{"compound": "AlB2-type NbB2", "space_group": "P6/mmm", "method": "r2SCAN+D3(BJ)+SOC", "atomic volume [Å³ per atom]": 9.1}
{"compound": "SrCaNI", "space_group": "R3m", "method": "PET-MAD-S 1.6 (machine-learned potential)", "atomic volume [Å³ per atom]": 24.9}
{"compound": "Ag2O3", "space_group": "Fdd2", "system": "uniaxially strained by -1.5% along [001]", "method": "vdW-DF2", "atomic volume [Å³ per atom]": 13.9, "lab value": "unstrained Ag2O3 (Fdd2): volume = 12.36 Å³/atom (diffraction)"}
{"compound": "PbTiF6", "space_group": "Fm-3m", "method": "PET-MAD-S 1.6 (machine-learned potential)", "atomic volume [Å³ per atom]": 20.4}
{"compound": "Al3GaC2O2", "space_group": "Fmm2", "system": "uniaxially strained by +0.8% along [010]", "method": "HISS", "atomic volume [Å³ per atom]": 11.2}
{"compound": "Mg3TiAg4", "space_group": "P4/mmm", "method": "DFT (PBEsol)", "atomic volume [Å³ per atom]": 17.4}
{"compound": "CaHgI2", "space_group": "R-3m", "system": "+1.5% biaxial strain in the (11-20) plane", "method": "PET-OMat-S (machine-learned potential)", "atomic volume [Å³ per atom]": 49.9}
{"compound": "Ge2Sn4Se5Te", "space_group": "P3m1", "system": "(11-20)-plane biaxial strain: -0.5%", "method": "TPSS", "atomic volume [Å³ per atom]": 26.6}
{"compound": "Ta3Sb", "space_group": "Pm-3n", "method": "r2SCAN+D3(BJ)", "atomic volume [Å³ per atom]": 18.0, "lab value": "volume = 18.24 Å³/atom (diffraction)"}
{"compound": "Mg3ZrTi2N6", "space_group": "C2/m", "method": "r2SCAN-L", "atomic volume [Å³ per atom]": 10.3}
{"compound": "SrCo2In2", "space_group": "I4/mmm", "method": "HSE06 hybrid DFT", "atomic volume [Å³ per atom]": 20.3}
{"compound": "Cu3Si2", "space_group": "R-3m", "method": "MS-PBEl", "atomic volume [Å³ per atom]": 12.2}
{"compound": "VO3", "space_group": "P6_322", "method": "HSE06 hybrid DFT", "atomic volume [Å³ per atom]": 11.3}
{"compound": "HgGaAlS3Se", "space_group": "P1", "method": "SevenNet-l3i5+D3(BJ) (machine-learned potential)", "atomic volume [Å³ per atom]": 23.0}
{"compound": "BaPdO3", "space_group": "C2/m", "method": "WC", "atomic volume [Å³ per atom]": 14.6}
{"compound": "Pb3Sn2S3Se2", "space_group": "R3m", "system": "at 2 GPa", "method": "r2SCAN meta-GGA", "atomic volume [Å³ per atom]": 26.0}
{"compound": "HfNbW2N4", "space_group": "P3m1", "method": "DFT (PBEsol)", "atomic volume [Å³ per atom]": 10.4}
{"compound": "Pb2HgSn3Se6", "space_group": "C2/m", "system": "uniaxially strained by -3% along [010]", "method": "HSE06 hybrid DFT", "atomic volume [Å³ per atom]": 27.8}
{"compound": "NbVN2", "space_group": "Imm2", "system": "uniaxially strained by -1.2% along [001]", "method": "DFT (PBEsol)", "atomic volume [Å³ per atom]": 9.5}
{"compound": "LuSF", "space_group": "Cmcm", "method": "r2SCAN-L", "atomic volume [Å³ per atom]": 16.0, "lab value": "LuSF (R-3m): volume = 18.72 Å³/atom (diffraction)"}
{"compound": "Na3AgLi2Sb2", "space_group": "P3m1", "method": "PET-OMat-S (machine-learned potential)", "atomic volume [Å³ per atom]": 24.3}
{"compound": "L12 TiPd3", "space_group": "Pm-3m", "system": "uniaxially strained by +3% along [111]", "method": "HSE06 hybrid DFT", "atomic volume [Å³ per atom]": 14.9, "lab value": "unstrained TiPd3 (Pm-3m): volume = 13.94 Å³/atom (diffraction)"}
{"compound": "AgZn2InSe4", "space_group": "I-42m", "method": "HSE06 hybrid DFT", "atomic volume [Å³ per atom]": 25.6}
{"compound": "MgZnO2", "space_group": "Cmmm", "system": "(001)-plane biaxial strain: +0.75%", "method": "DFT (PBEsol)", "atomic volume [Å³ per atom]": 12.5}
{"compound": "MoP2", "space_group": "Cmc2_1", "method": "HSE06 hybrid DFT", "atomic volume [Å³ per atom]": 14.4}
{"compound": "LaOsGe3", "space_group": "I4mm", "method": "optB88-vdW+U", "atomic volume [Å³ per atom]": 20.8}
{"compound": "KNO2", "space_group": "Cm", "method": "HSE06 hybrid DFT", "atomic volume [Å³ per atom]": 19.0, "lab value": "volume = 18.41 Å³/atom (diffraction)"}
{"compound": "Hf3SSe2Te3", "space_group": "P3m1", "system": "-4.5% biaxial strain in the (0001) plane", "method": "HSE06+D3(BJ)", "atomic volume [Å³ per atom]": 23.6}
{"compound": "Cu2SnS3", "space_group": "Cc", "system": "uniaxially strained by +0.5% along [001]", "method": "r2SCAN meta-GGA", "atomic volume [Å³ per atom]": 20.0, "lab value": "unstrained Cu2SnS3 (Cc): volume = 20.11 Å³/atom (diffraction)"}
{"compound": "MgAl2Se4", "space_group": "I-42m", "method": "PET-OMat-S+D3(BJ) (machine-learned potential)", "atomic volume [Å³ per atom]": 24.5}
{"compound": "MgTaPt2", "space_group": "P4/mmm", "method": "DFT-LDA", "atomic volume [Å³ per atom]": 15.4}
{"compound": "thortveitite-type Sc2Si2O7", "system": "(001)-plane biaxial strain: -1.2%", "method": "SevenNet-l3i5 (machine-learned potential)", "atomic volume [Å³ per atom]": 11.7, "lab value": "unstrained Sc2Si2O7 (C2/m): volume = 11.47 Å³/atom (diffraction)"}